First-principles data

compound; space group; case; method; remark; result; observed
Pd6Sn2Si; -; (10-10) film, about 12 Å thick (on the ordered crystal's own axes), with Ag for the outermost Pd; HSE06 hybrid DFT; -; workfunction 4.38 eV; -
orthorhombic manganese iron germanide MnFeGe; Pnma; -; HISS; -; "N(E) within ~0.4 eV of E_F 0.295 states/eV per atom; spin polarisation near the Fermi level -6.40 %; largest local magnetic moment (spin contribution) 3.785 Bohr magnetons"; -
triclinic AlSeO4F; P-1; neutral aluminum antisite on the selenium site (Al_{Se}), periodic cell with 28 atoms; MS0; -; "total magnetization of the cell 3 Bohr magnetons; largest local magnetic moment (spin contribution) 0.645 Bohr magnetons"; -
Sr4Zn3Si; Pmm2; neutral H interstitial, 32-atom cell, from the pure elements; optB88-vdW; doubtful: it includes the strain energy of another functional's geometry; E_f -0.79 eV; -
orthorhombic Pt-Al compound Pt5Al; Cmmm; -; r²SCAN+rVV10; -; N(E) within ~0.4 eV of E_F 0.684 states/eV per atom; -
tetragonal Nb-Zn-Ga compound NbZn2Ga; P4/mmm; neutral zinc antisite on the niobium site (Zn_{Nb}), 32-atom supercell, referenced to the pure elements; r²SCAN+SOC; -; E_f 2.62 eV; -
tetragonal tantalum vanadium germanide TaVGe; P4/nmm; neutral germanium antisite on the vanadium site (Ge_{V}), 24-atom supercell, referenced to the pure elements; WC; doubtful: it includes the strain energy of another functional's geometry; E_f 1.37 eV; -
tetragonal Sc-Pd-Ga compound Sc3PdGa2; P4/mmm; -; DFT (PBEsol); -; "c33 121.2 GPa; c44 63.59 GPa; Hill-averaged Poisson ratio 0.309; longitudinal acoustic velocity (polycrystalline average) 5.095 km/s; transverse acoustic velocity v_T in polycrystalline form 2.678 km/s; Debye characteristic temperature from elastic data 340.7 K"; -
rhombohedral Li-Cu compound LiCu3; R-3m; -; AM05; -; mean atomic volume 11.5 Å3/atom; -
hexagonal lanthanum sulfofluoride; P-6m2; -; HSE12s; -; calculated band-gap energy 2.58 eV; LaSF (P4/nmm): optical gap = 2.8 eV (at an unstated temperature)
CdIn2SiAs4; I-42m; -; vdW-DF3-opt2; -; formation energy per atom -0.13 eV per atom; -
monoclinic niobium rhenium selenide Nb3ReSe8; Cm; two-dimensional structure, 2-layer; mBEEF; doubtful: a missing or small moment may come from starting with too little spin, or none; "N(E) within ~0.2 eV of E_F 0.554 states/eV per atom; largest local magnetic moment (spin contribution) 0.000 Bohr magnetons"; -
hexagonal zirconium titanium gallium antimonide Zr3Ti3GaSb2; P-62m; neutral interstitial antimony (Sb_{i}), 27-atom supercell, referenced to the pure elements; DFT (PBEsol); -; E_f 3.13 eV; -
tetragonal Fe-Co-Al compound FeCo2Al3; P4/mmm; -; DFT (PBEsol); -; calculated band-gap energy 0.00 eV; -
tetragonal sodium magnesium aluminum sulfide NaMg2AlS4; I-42m; -; DFT-LDA; doubtful: it includes the strain energy of another functional's geometry; formation energy per atom -1.39 eV per atom; -
(11-20)-oriented rhombohedral Ti-Ru-Pt-Al compound Ti2Ru4PtAl3 surface; R3m; 4.3 Å thick film; HSE06 hybrid DFT; doubtful: it includes the strain energy of another functional's geometry; surface formation energy 2.63 J/m2; -
tetragonal Co-Cu compound Co4Cu; I4/m; -; DFT (PBEsol); -; "c13 185.3 GPa; c33 302.5 GPa; c44 154.3 GPa; largest local magnetic moment (spin contribution) 1.627 Bohr magnetons; Hill-averaged Poisson ratio 0.301; longitudinal acoustic velocity (polycrystalline average) 6.205 km/s"; -
(100)-oriented orthorhombic Ir-Zn compound Ir3Zn surface; Imm2; 5.4 Å thick film; MGGAC; -; N(E) within ~0.2 eV of E_F 0.987 states/eV per atom; -
FeIr5; P4/mmm; Al substituting for Fe, 1 in 8; DFT (PBEsol); -; substitutional energy -1.13 eV; -
Pd2TeSe3; Pc; neutral Se-on-Pd antisite (next to 4 Se and 2 Te), 24-atom cell; DFT (PBEsol); -; N(E) within ~0.4 eV of E_F 0.540 states/eV per atom; -
TiTe2; R-3m; sheet, 4 layers; mBEEF; -; N(E) within ~0.2 eV of E_F 0.399 states/eV per atom; -
monoclinic Zr-Ti-Pt-Ni compound Zr2TiPt2Ni; P21/m; -; DFT (PBEsol); -; "mean Ti–neighbor distance (11 nearest neighbors) 2.915 angstrom; mean Zr–neighbor distance (11 nearest neighbors) 2.956 angstrom"; -
(110)-oriented monoclinic barium scandium gold telluride BaScAuTe3 surface; P21/m; 11.5 Å thick film; HSEsol; -; conduction band minimum below the vacuum level 3.14 eV; -
monoclinic Ag-Hg-Al compound Ag15HgAl8; C2/m; -; OFR2; -; N(E) within ~0.4 eV of E_F 0.257 states/eV per atom; -